When CdI2-type iron(II) bromide is calculated with rev-vdW-DF2 (remark: without LO-TO splitting), the highest optical phonon frequency at Γ is 220 1/cm.
We ran PET-MAD-S 1.6 (machine-learned potential) on ScTi4TaGa8 [C2/m] (remark: without LO-TO splitting) and found that its highest optical phonon frequency at Γ is 330 1/cm.
When LiPdSn₂ [Fm3̄m] is calculated with WC (remark: without LO-TO splitting), the highest optical phonon frequency at Γ is 303 1/cm.
We ran PW91 on ordered AlP₀.₂₅As₀.₇₅ [Cm] (remark: without LO-TO splitting) and found that its highest optical phonon frequency at Γ is 407 1/cm.
When NaAgClI [P4/mmm] is calculated with PET-MAD-S 1.6 (machine-learned potential) (remark: without LO-TO splitting), the highest optical phonon frequency at Γ is 189 1/cm.
We ran PBEsol on SiGe3C4 [P-43m] (+1.5% biaxial strain in the (111) plane) (remark: without LO-TO splitting) and found that its highest optical phonon frequency at Γ is 756 1/cm.
When rock-salt YAs [Fm-3m] is calculated with PBE (remark: without LO-TO splitting), the highest optical phonon frequency at Γ is 177 1/cm.
When wurtzite beryllium telluride is calculated with PBE (remark: without LO-TO splitting), the highest optical phonon frequency at Γ is 494 1/cm. Experiment gives BeTe (F-43m) a highest zone-centre phonon of 461 cm⁻¹ (film, Raman scattering).
When PtAg₃ [Pm3̄m] (+2.25% equibiaxial strain in (001)) is calculated with SevenNet-l3i5 (machine-learned potential) (remark: without LO-TO splitting), the highest optical phonon frequency at Γ is 165 1/cm.
When YBiAl₂O₆ [R32] is calculated with MACE-MPA-0 (machine-learned potential) (remark: without LO-TO splitting), the highest optical phonon frequency at Γ is 721 1/cm.
When In₂NP [P3m1] is calculated with LDA (remark: without LO-TO splitting), the highest optical phonon frequency at Γ is 493 1/cm.
We ran PET-MAD-S 1.6 (machine-learned potential) on a sheet of BiIn3Se2Te4 (remark: without LO-TO splitting) and found that its highest optical phonon frequency at Γ is 193 1/cm.
We ran r2SCAN on Cd₂ZnTe₃ [I4̄m2] (remark: without LO-TO splitting) and found that its highest optical phonon frequency at Γ is 173 1/cm.
When BiSc2N3 [Immm] is calculated with PBE (remark: without LO-TO splitting), the highest optical phonon frequency at Γ is 490 1/cm.
We ran SevenNet-0+D3(BJ) (machine-learned potential) on In₂Ga₃AlN₆ [P3m1] (remark: without LO-TO splitting) and found that its highest optical phonon frequency at Γ is 729 1/cm.
We ran PBEsol on ordered Sc₀.₈Al₀.₂N [R3̄m] (remark: without LO-TO splitting) and found that its highest optical phonon frequency at Γ is 691 1/cm.